Computed values

According to PBEsol, rhombohedral In1 O6 Sc3 in R3, No. 146 has a formation energy per atom of -3.12 eV atom⁻¹.
According to PBE, orthorhombic Co1 Cu2 Ni1 in Pmm2, No. 25 (-1% axial strain in the [100] direction) has a magnetization M of 0.51 μ_B/atom.
At the r2SCAN+D3(BJ)-ATM level, In2AsP in P-4m2 shows a volume per atom of 26.8 Å3/atom.
According to PBEsol, cubic C1 Ga1 Sc3 in Pm$\bar{3}$m, No. 221 has a mass per unit volume of 4.125 g/cm3, an avg. NN distance r$_{NN}$ of 2.401 angstrom, a lattice constant a of 4.434 angstrom and an average Ga-site bond length (12 nearest neighbors) of 3.136 angstrom. Experiment gives it a = 4.47 Å (powder).
At the PET-MAD-S 1.6 (machine-learned potential) level, cubic C3 Ge1 Si4 in P$\bar{4}$3m, No. 215 ((001) plane strained biaxially by -2%) shows a strain energy E$_s$ of 10.78 meV per atom and an average in-plane stress (tensile positive) of -7.014 GPa.
At the PBE level, trigonal Be1 O2 Zn1 in P3m1, No. 156 (-1.5% axial strain in the [1$\bar{1}$00] direction) (remark: without LO-TO splitting) shows a highest-frequency Γ mode without LO–TO splitting of 823 cm-1.
At the RPBE level, tetragonal MgF$_2$ shows a theoretical E$_{gap}$ of 7.24 eV. In experiments on MgF2 (P42/mnm), the band gap is 12.0 eV.
At the PBEsol level, TiSi2 in Immm shows a mass per unit volume of 4.170 g/cm3, an avg. NN distance r$_{NN}$ of 2.625 angstrom, a lattice constant a of 2.931 angstrom, a b of 3.391 angstrom, a unit-cell edge length c of 8.339 angstrom and a shortest Ti nearest-neighbor distance of 2.649 angstrom. In experiments on TiSi2 (orthorhombic, Fddd), the density is 3.9 g/cm³.
At the PBE level, tetragonal Al1 Fe1 La2 O6 in P4/mmm, No. 123 (P = 8 GPa) (remark: doubtful) shows a largest local magnetic moment (spin contribution) of 1.932 μ_B.
According to PBE, B1 InN (starting from the Cmcm structure) has a near-Fermi-level density of states (DOS, window half-width ≈ 0.4 eV) of 0.037 states/eV per atom and an energy relative to zinc blende of 208.5 meV per atom.
At the GW (G0W0 from PBE) level, trigonal Al2 In1 N4 Sc1 in P3m1, No. 156 (biaxially strained by -2.25% in the (11$\bar{2}$0) plane, cell otherwise fixed) shows a theoretical E$_{gap}$ of 2.81 eV.
According to PET-OMAD-S+D3(BJ) (machine-learned potential), orthorhombic ordered Hf$_{0.25}$Zr$_{0.75}$O$_2$ in Pmm2, No. 25 (-1.2% axial strain in the [001] direction) has a volume per atom of 10.7 Å3/atom.
According to SevenNet-0 (machine-learned potential), monoclinic Si4 V1 W1 in C2/m, No. 12 (+1% axial strain in the [010] direction) has a strain energy E$_s$ of 0.675 meV per atom and a uniaxial tensile stress (negative in compression) of 1.617 GPa.
According to PBEsol, hexagonal Mo1 S8 Ta1 V2 in P$\bar{6}$m2, No. 187 (biaxially strained by +2.25% in the (0001) plane, cell otherwise fixed) has a near-Fermi-level density of states (DOS, window half-width ≈ 0.4 eV) of 0.415 states/eV per atom, a spin polarisation in the vicinity of the Fermi level of -19.58 % and a largest local magnetic moment (spin contribution) of 0.994 μ_B.
At the PBE level, hexagonal Cl3 Mn2 N3 Sc2 in P$\bar{6}$m2, No. 187 shows a magnetization M of 0.69 μ_B/atom.
According to rev-vdW-DF2, tetragonal Cd1 Mg1 O4 Sn2 in P4mm, No. 99 has a formation energy per atom of -1.57 eV atom⁻¹.